Calculated properties

Calculations on Ru2InSn in P4/mmm with PET-OMAD-S (machine-learned potential) yield a bulk elastic modulus of 175 GPa.
With HSE06, we obtain for Ca2Au2PSb in P3m1 (at 4 GPa) (remark: without LO-TO splitting) an ω_max(Γ) of 241 cm-1.
With optB86b-vdW, we obtain for AgCNS in Pnnm (+1.5% biaxial strain in the (001) plane) a theoretical band gap Eg of 2.08 eV. In the lab, AgCNS (C2/c) shows a band gap of 3.4 eV (powder, nanostructure, diffuse reflectance).
With HSE06+D3, we obtain for Au2In2Se3S in Pm (remark: without LO-TO splitting) an ω_max(Γ) of 341 cm-1.